| Formula | Space group | Case | measured | Functional | Remark | Result |
|---|---|---|---|---|---|---|
| AgCl | No. 194 | - | AgCl (Fm-3m): volume = 21.33 Å³/atom (diffraction) | PET-OMAD-S (machine-learned potential) | - | volume 20.0 Å³ per atom |
| ordered ZrSSe0.5Te0.5 | No. 156 | - | - | r2SCAN+rVV10 | - | density 4.912 g/cm³; mean distance to the nearest neighbour 2.642 Å; lattice constant a 3.775 Å; lattice constant c 12.41 Å; mean distance from the Zr site to its 6 nearest neighbours 2.683 Å |
| ordered In0.25Al0.75Sb0.25As0.75 | No. 156 | under biaxial strain of -3% in the (10-10) plane | - | r2SCAN+SOC | - | energy relative to the unstrained cell 20.22 meV/atom; mean in-plane stress, positive in tension -4.289 GPa |
| ZrPt8 | I4/mmm | - | - | r2SCAN+SOC | - | volume 15.7 Å³ per atom |
| Ba2CdAl2O6 | C2/m | - | - | HISS | - | computed band gap 4.54 eV |
| K3RbBeAs2 | R3m | - | - | PBEsol | doubtful | hole mass (harmonic mean over directions) 2.348 m_e |
| Ni2SbZn | No. 225 | - | - | optB88-vdW | without LO-TO splitting | top optical phonon 159 cm⁻¹ |
| Ca2F7K3 | No. 139 | - | - | r2SCAN | - | volume 17.9 Å³ per atom |
| NiV4 | No. 12 | +3% (001) biaxial strain, out-of-plane dimension fixed | - | r2SCAN | - | computed band gap 0.00 eV |
| Hf4N | No. 221 | [001] axis strained uniaxially by -1.5% | - | PET-OMat-S (machine-learned potential) | - | volume 18.2 Å³ per atom |
| Ca2Ni2Zn | No. 71 | under biaxial strain of +0.8% in the (100) plane | - | HSEsol | - | volume 18.8 Å³ per atom |
| HfPt2Zn | P4/mmm | - | - | HSE06 | - | computed band gap 0.00 eV |